| compound | symmetry | case | functional | remark | result | observed |
|---|---|---|---|---|---|---|
| trigonal K2GeH6 | No. 164 | at the lattice parameters of K2SiH6 | DFT-r2SCAN | without LO-TO splitting | highest Γ-point phonon frequency 1731 cm^-1 | - |
| rhombohedral Si5CGe4 | No. 160 | - | SevenNet-l3i5 (machine-learned potential) | - | shear modulus (VRH average) 36.76 GPa; isotropic Young's modulus in the Voigt–Reuss–Hill (VRH) scheme 95.96 GPa; elastic stiffness constant C11 116.3 GPa; elastic stiffness constant C12 55.53 GPa; elastic stiffness constant C13 57.54 GPa; elastic stiffness constant C33 180.1 GPa | - |
| tetragonal Ga2Al3Bi5 | No. 119 | - | DFT-PBEsol | - | E_f 0.09 eV per atom | - |
| cubic SrCa3Ag | No. 221 | - | BEEF-vdW | - | lowest optical phonon frequency at Γ (imaginary shown as negative) 29.76 cm^-1 | - |
| tetragonal CuO (copper monoxide) | No. 131 | under uniaxial strain of -2.4% in the [001] direction | DFT-PBEsol | - | volume 10.6 Å³ per atom | unstrained CuO (C2/c): volume 10.13 Å³/atom (diffraction) |
| trigonal HfPt4Se9Te | No. 156 | - | r2SCAN+rVV10 | - | E_f -0.60 eV per atom | - |
| tetragonal Mn2As (dimanganese arsenide) | No. 129 | - | DFT-r2SCAN | - | cell parameter a 3.792 angstrom; c 6.515 angstrom; density ρ 6.551 g/cm³; mean NN distance 2.578 angstrom; shortest Mn–X distance (X in the first shell) 2.564 angstrom; longest Mn–neighbour distance in the first coordination sphere 3.462 angstrom | a = 3.78, c = 6.28 Å (tetragonal Cu2Sb-type) |
| rhombohedral Sr2NiCu | No. 160 | - | DFT-PBEsol | without LO-TO splitting | highest Γ-point phonon frequency 211 cm^-1 | - |
| tetragonal SnBiO2Br | No. 107 | - | TM | doubtful: it includes the strain energy of another functional's geometry | E_f -1.39 eV per atom | - |
| Ba2MnH7 | Cm | - | PET-OMat-S+D3(BJ) (machine-learned potential) | - | E_f -0.40 eV per atom | - |
| trigonal CsLiZrF6 | No. 149 | - | r2SCAN+D3(BJ)-ATM | without LO-TO splitting | highest Γ-point phonon frequency 578 cm^-1 | - |
| cubic ScNbCo4 | No. 216 | (110) plane strained biaxially by +2%, remaining dimensions unchanged | SCAN | - | N(E) within ~0.2 eV of E_F 1.299 states/eV per atom | - |